{"compound": "CuZrTe2Cl6", "space_group": "P-1, no. 2", "method": "r2SCAN+rVV10", "formation enthalpy [eV per atom]": -1.29}
{"compound": "N2S3O2", "space_group": "C2/c, no. 15", "method": "DFT-HSE06", "calculated min. direct gap [eV]": 2.38}
{"compound": "TlAgTe", "space_group": "P63/mmc", "method": "r2SCAN+rVV10", "magnetic moment [μ_B/atom]": 0.00}
{"compound": "Ba2BiI (barium bismuth iodide)", "space_group": "R-3m, no. 166", "method": "DFT-r2SCAN", "formation enthalpy [eV per atom]": -1.59}
{"compound": "Tc-Ir compound Tc3Ir", "space_group": "P63/mmc, no. 194", "method": "DFT-r2SCAN", "mean atomic volume [A^3/atom]": 14.1}
{"compound": "BaYbMg4P4 (barium ytterbium magnesium phosphide)", "space_group": "P-3m1, no. 164", "method": "DFT-r2SCAN", "mass per unit volume [g/cm^3]": 3.85, "formation energy ΔEcp relative to the most competing phases [meV atom⁻¹]": 6, "cohesive energy per atom [eV per atom]": 3.58, "DOS at the Fermi level [per eV per atom]": 0.33}
{"compound": "AgSH (silver hydrosulfide)", "space_group": "P213, no. 198", "method": "DFT-HSE06", "calculated min. direct gap [eV]": 3.03}
{"compound": "CsNiCl3 (cesium nickel chloride)", "space_group": "Pm-3m, no. 221", "measured": "CsNiCl3 (P63/mmc): optical gap 3.51 eV (powder, diffuse reflectance)", "method": "r2SCAN+U", "calculated Eg [eV]": 2.40}
{"compound": "wurtz-stannite Li2CdSnS4", "method": "r2SCAN+rVV10", "magnetic moment [μ_B/atom]": 0.00}
{"compound": "zircon-type hafnium silicate", "method": "DFT-HSE06", "calculated min. direct gap [eV]": 7.63}
{"compound": "Li2Ag2Cr5O10", "space_group": "P-3m1", "method": "r2SCAN+U", "mass per unit volume [g/cm^3]": 5.42, "formation energy ΔEcp relative to the most competing phases [meV atom⁻¹]": 42, "DOS at the Fermi level [per eV per atom]": 0.15}
{"compound": "Ca3In", "space_group": "Fm-3m", "method": "DFT-r2SCAN", "calculated Eg [eV]": 0.00}
{"compound": "Ra2BiScO6 (radium bismuth scandium oxide)", "space_group": "Fm-3m, no. 225", "method": "DFT-HSE06", "calculated Eg [eV]": 3.15}
{"compound": "NeCoF3", "space_group": "P4/mbm", "method": "r2SCAN+U", "maximum atomic magnetic moment μ_max [μB]": 3.09, "saturation magnetization [T]": 0.00, "E(lowest non-FM order) − E(FM) [meV per magnetic atom]": -206}
{"compound": "Rb2MgHfS4 (rubidium magnesium hafnium sulfide)", "space_group": "I-42m, no. 121", "method": "r2SCAN+rVV10", "mass per unit volume [g/cm^3]": 3.92, "formation energy ΔEcp relative to the most competing phases [meV atom⁻¹]": 99, "cohesive energy per atom [eV per atom]": 4.44}
{"compound": "HfTiAs (hafnium titanium arsenide)", "space_group": "I4/mmm, no. 139", "method": "DFT-r2SCAN", "mean atomic volume [A^3/atom]": 17.2}
{"compound": "ZrOsTe (zirconium osmium telluride)", "space_group": "F-43m, no. 216", "method": "DFT-r2SCAN", "mean atomic volume [A^3/atom]": 21.1}
{"compound": "Ge2MoCl7", "space_group": "P3, no. 143", "method": "r2SCAN+D4", "mass per unit volume [g/cm^3]": 2.82, "formation energy ΔEcp relative to the most competing phases [meV atom⁻¹]": 102}
{"compound": "Ca2TiGeO6", "space_group": "P21/c, no. 14", "method": "DFT-HSE06", "magnetic moment [μ_B/atom]": 0.00}
{"compound": "BaFeO3 (barium iron oxide)", "space_group": "P63mc, no. 186", "measured": "BaFeO3 (R3m): volume 13.08 Å³/atom (293 K, diffraction)", "method": "r2SCAN+U", "mean atomic volume [A^3/atom]": 13.1}
{"compound": "SrNiH3 (strontium nickel hydride)", "space_group": "Pm-3m, no. 221", "method": "DFT-r2SCAN", "magnetic moment [μ_B/atom]": 0.00}
{"compound": "NaAgPdBr6", "space_group": "R3", "method": "DFT-HSE06", "calculated Eg [eV]": 1.43}
{"compound": "Na6MnS4 (sodium manganese sulfide)", "space_group": "P63mc, no. 186", "measured": "volume 22.14 Å³/atom (diffraction)", "method": "DFT-r2SCAN", "mean atomic volume [A^3/atom]": 21.9}
{"compound": "BiTeI (bismuth telluroiodide)", "space_group": "Pnma, no. 62", "measured": "BiTeI (P3m1): optical gap 0.45 eV (295 K, indirect edge, includes participating phonon energy, absorption edge)", "method": "DFT-HSE06", "calculated Eg [eV]": 1.71}